Task: estimate the DFT-PBEsol result for A-type La$_2$O$_3$ (-4.5% biaxial strain in the (11-20) plane).
Answer: lattice constant a 3.824 Å, lattice constant c 5.764 Å, density 7.096 g/cm³, mean distance to the nearest neighbour 2.370 Å, shortest distance from La to its first shell of neighbours 2.335 Å and longest distance from La to its first shell of neighbours 2.724 Å
Measurements on unstrained La2O3 (D5_2 type, P-3m1) find a = 3.94, c = 6.14 Å. Measurements on unstrained La2O3 (P-3m1) find a density of 6.51 g/cm³ (approximate).

Q: What does DFT-r2SCAN give for BaSc$_2$B$_2$O$_7$ (R32, #155)?
A: The lattice constant a is 5.271 Å, the lattice constant c is 26.63 Å, the density is 2.805 g/cm³ and the mean distance to the nearest neighbour is 1.622 Å.

Task: estimate the rev-vdW-DF2 result for AlBN$_2$ (P$\bar{6}$m2, #187).
Answer: lattice constant a 2.874 Å, lattice constant c 7.421 Å, density 2.059 g/cm³ and mean distance to the nearest neighbour 1.659 Å

Task: estimate the PBE+U result for AgCr$_2$Ga$_3$O$_8$ (Pmna, #53).
Answer: lattice constant a 6.068 Å, lattice constant b 6.470 Å and lattice constant c 8.079 Å

Task: estimate the DFT-r2SCAN result for Lu$_2$ScAlO$_6$ (I4/m, #87) (at 9 GPa).
Answer: lattice constant a 5.275 Å, lattice constant c 7.547 Å, density 8.190 g/cm³, mean distance to the nearest neighbour 1.943 Å, shortest distance from O to its first shell of neighbours 1.801 Å and longest distance from O to its first shell of neighbours 2.287 Å

Q: What does DFT-r2SCAN give for YLuTa$_2$O$_8$ (C2, #5) (+2.4% biaxial strain in the (001) plane)?
A: The lattice constant a is 7.134 Å, the lattice constant b is 11.17 Å, the lattice constant c is 5.068 Å, the density is 8.391 g/cm³, the mean distance to the nearest neighbour is 1.961 Å and the shortest distance from Y to its first shell of neighbours is 2.314 Å.

Task: estimate the rev-vdW-DF2 result for ordered W$_{0.75}$Mo$_{0.25}$Se$_2$ (P$\bar{6}$m2, #187).
Answer: lattice constant a 3.302 Å, lattice constant c 26.21 Å, density 8.584 g/cm³ and mean distance to the nearest neighbour 2.542 Å

Task: estimate the PBE+U result for Na$_4$Li$_2$Mn$_3$O$_6$ (C2/c, #15).
Answer: lattice constant a 12.26 Å, lattice constant b 11.62 Å, lattice constant c 5.920 Å and β of the conventional cell 115.8 °

Task: estimate the DFT-PBEsol result for ordered NiGe$_{0.25}$Si$_{0.75}$ (Pm, #6).
Answer: lattice constant a 5.135 Å, lattice constant b 3.394 Å, lattice constant c 5.569 Å, density 6.703 g/cm³, mean distance to the nearest neighbour 2.277 Å and β of the conventional cell 90.06 °

Q: What does DFT-PBEsol give for cubic LaAlO$_3$ (-2% biaxial strain in the (111) plane)?
A: The lattice constant a is 3.734 Å, the density is 6.824 g/cm³, the mean distance to the nearest neighbour is 2.017 Å, the shortest distance from O to its first shell of neighbours is 1.867 Å, the longest distance from O to its first shell of neighbours is 1.867 Å and the strain normal to the (111) plane is 1.014 %.
Experimentally, unstrained LaAlO3 (perovskite, Pm-3m) has a = 3.78 Å. Experimentally, unstrained LaAlO3 (rhombohedral perovskite, R-3c) has a density of 6.51 g/cm³.

Task: estimate the DFT-PBE result for ordered Na$_{0.5}$Li$_{0.5}$NbO$_3$ (R3, #146) (at 12 GPa).
Answer: lattice constant a 5.220 Å, lattice constant c 13.59 Å, density 4.843 g/cm³, mean distance to the nearest neighbour 1.931 Å, shortest distance from Na to its first shell of neighbours 2.189 Å and longest distance from Na to its first shell of neighbours 2.451 Å

Task: estimate the DFT-PBEsol result for ordered PbZr$_{0.5}$Ti$_{0.5}$O$_3$ (P4mm, #99).
Answer: lattice constant a 3.989 Å, lattice constant c 8.412 Å, density 8.057 g/cm³, mean distance to the nearest neighbour 2.061 Å, shortest distance from Zr to its first shell of neighbours 1.958 Å and longest distance from Zr to its first shell of neighbours 2.049 Å

Task: estimate the DFT-PBEsol result for SiSn (P3m1) (-1% biaxial strain in the (11-20) plane).
Answer: lattice constant a 4.183 Å, lattice constant c 10.39 Å, density 4.604 g/cm³, mean distance to the nearest neighbour 2.505 Å, shortest distance from Si to its first shell of neighbours 2.340 Å and longest distance from Si to its first shell of neighbours 2.577 Å

Q: What does DFT-PBE give for Ce$_4$AuPdCu$_2$ (Pmmm, #47) (at 1 GPa)?
A: The lattice constant a is 4.138 Å, the lattice constant b is 6.401 Å, the lattice constant c is 6.409 Å, the density is 9.692 g/cm³, the mean distance to the nearest neighbour is 2.964 Å and the shortest distance from Pd to its first shell of neighbours is 3.108 Å.

Task: estimate the DFT-PBEsol result for Ge11Si (Cm) (+1% biaxial strain in the (010) plane).
Answer: lattice constant a 17.56 Å, lattice constant b 3.996 Å, lattice constant c 8.105 Å, density 4.962 g/cm³, mean distance to the nearest neighbour 2.455 Å and shortest distance from Si to its first shell of neighbours 2.432 Å

Q: What does DFT-PBE give for TiNb$_3$Co$_4$ (P4/mmm, #123)?
A: The lattice constant a is 6.119 Å, the lattice constant c is 3.045 Å, the density is 8.190 g/cm³, the mean distance to the nearest neighbour is 2.618 Å, the shortest distance from Nb to its first shell of neighbours is 2.646 Å and the longest distance from Nb to its first shell of neighbours is 3.059 Å.

Task: estimate the PBE+D3(BJ) result for Mo3ReS8 (Imm2) (at 3 GPa).
Answer: lattice constant a 3.106 Å, lattice constant b 23.39 Å, lattice constant c 5.397 Å, density 6.187 g/cm³, mean distance to the nearest neighbour 2.384 Å and shortest distance from Re to its first shell of neighbours 2.367 Å

Q: What does DFT-PBE give for BaSrTiRuO6 (P4mm) (-0.75% biaxial strain in the (110) plane)?
A: The lattice constant a is 3.967 Å, the lattice constant c is 7.984 Å, the density is 6.210 g/cm³, the mean distance to the nearest neighbour is 2.129 Å, the shortest distance from O to its first shell of neighbours is 1.908 Å and the longest distance from O to its first shell of neighbours is 2.048 Å.

Q: What does PBE+D3(BJ) give for α-V$_2$O$_5$ (Pmmn, #59)?
A: The lattice constant a is 3.545 Å, the lattice constant b is 11.59 Å, the density is 3.337 g/cm³, the mean distance to the nearest neighbour is 1.696 Å and the shortest distance from V to another atom is 1.584 Å.
As measured, it has a = 11.512, b = 4.371, c = 3.564 Å (alpha, orthorhombic layered, Pmnm setting, X-ray diffraction, on the paper's own axes) and a density of 3.357 g/cm³.

Task: estimate the DFT-PBE result for TaNbS$_5$ (Imma, #74) (at 0.5 GPa).
Answer: lattice constant a 4.832 Å, lattice constant b 9.475 Å, lattice constant c 15.12 Å, density 4.167 g/cm³, mean distance to the nearest neighbour 2.342 Å and shortest distance from Ta to its first shell of neighbours 2.223 Å

Task: estimate the DFT-PBE result for Al$_3$PAsSb (P3m1, #156).
Answer: lattice constant a 4.113 Å, lattice constant c 10.11 Å, density 3.459 g/cm³, mean distance to the nearest neighbour 2.469 Å, shortest distance from P to its first shell of neighbours 2.390 Å and longest distance from P to its first shell of neighbours 2.476 Å

Task: estimate the DFT-r2SCAN result for Co$_4$NiSi$_{10}$ (Immm, #71) (at 2 GPa).
Answer: lattice constant a 3.749 Å, lattice constant b 5.298 Å, lattice constant c 18.76 Å, density 5.127 g/cm³, mean distance to the nearest neighbour 2.283 Å and shortest distance from Si to its first shell of neighbours 2.274 Å

Q: What does DFT-r2SCAN give for Hf3Zr3Al6C10 (P3m1) (at 10 GPa)?
A: The lattice constant a is 3.287 Å, the lattice constant c is 27.03 Å, the density is 7.167 g/cm³ and the mean distance to the nearest neighbour is 2.104 Å.

Task: estimate the DFT-PBEsol result for RbCeOSe (Pmm2, #25).
Answer: lattice constant a 3.953 Å, lattice constant b 5.418 Å, lattice constant c 5.691 Å, density 4.366 g/cm³, mean distance to the nearest neighbour 2.545 Å and shortest distance from O to its first shell of neighbours 2.185 Å

Task: estimate the DFT-PBEsol result for ordered Mg$_{0.5}$Zn$_{0.5}$O (R3m, #160) (at 4 GPa).
Answer: lattice constant a 3.205 Å, lattice constant c 15.55 Å, density 4.382 g/cm³, mean distance to the nearest neighbour 1.951 Å, shortest distance from Mg to its first shell of neighbours 1.946 Å and longest distance from Mg to its first shell of neighbours 1.957 Å

Q: What does DFT-PBEsol give for Zr$_2$CN (Fmmm, #69)?
A: The lattice constant a is 6.526 Å, the lattice constant b is 9.228 Å, the lattice constant c is 13.06 Å, the density is 7.039 g/cm³, the mean distance to the nearest neighbour is 2.295 Å and the shortest distance from Zr to another atom is 2.281 Å.

Task: estimate the PBE+D3(BJ) result for WVS2Se2 (P-6m2) (+1% uniaxial strain along [1-100]).
Answer: lattice constant a 3.239 Å, lattice constant c 12.08 Å, density 6.952 g/cm³, mean distance to the nearest neighbour 2.443 Å, shortest distance from S to its first shell of neighbours 2.362 Å and longest distance from S to its first shell of neighbours 2.370 Å

Q: What does DFT-PBEsol give for CsAu$_3$Se$_2$ (P$\bar{3}$m1, #164)?
A: The lattice constant a is 6.154 Å, the lattice constant c is 5.415 Å, the density is 8.245 g/cm³, the mean distance to the nearest neighbour is 2.655 Å, the shortest distance from Au to its first shell of neighbours is 2.446 Å and the longest distance from Au to its first shell of neighbours is 2.446 Å.
Experiment gives CsAu3Se2 (P-3m1) a = 6.281 Å (single crystal, single-crystal diffraction).

Q: What does DFT-PBE give for ZrTi$_2$Si$_2$Ge (Cmmm, #65) (+0.75% uniaxial strain along [100])?
A: The lattice constant a is 3.787 Å, the lattice constant b is 4.566 Å, the lattice constant c is 11.36 Å, the density is 5.337 g/cm³, the mean distance to the nearest neighbour is 2.634 Å and the shortest distance from Si to its first shell of neighbours is 2.590 Å.

Q: What does DFT-PBEsol give for LaLuO3 (R-3c) (at 16 GPa)?
A: The lattice constant a is 5.818 Å, the lattice constant c is 13.53 Å, the density is 9.093 g/cm³, the mean distance to the nearest neighbour is 2.151 Å, the shortest distance from La to its first shell of neighbours is 2.268 Å and the longest distance from La to its first shell of neighbours is 2.268 Å.

Q: What does DFT-r2SCAN give for Nb$_3$VC$_3$Si (P3m1, #156) (-2% uniaxial strain along [1-100])?
A: The lattice constant a is 3.092 Å, the lattice constant c is 22.72 Å, the density is 6.870 g/cm³, the mean distance to the nearest neighbour is 2.206 Å, the shortest distance from C to its first shell of neighbours is 2.024 Å and the longest distance from C to its first shell of neighbours is 2.249 Å.

Task: estimate the DFT-r2SCAN result for ordered Al$_{0.5}$Ga$_{0.5}$B$_2$N$_3$ (Pm, #6) (-2% biaxial strain in the (001) plane).
Answer: lattice constant a 4.687 Å, lattice constant b 2.710 Å, lattice constant c 6.867 Å, density 4.265 g/cm³, mean distance to the nearest neighbour 1.587 Å and shortest distance from N to its first shell of neighbours 1.502 Å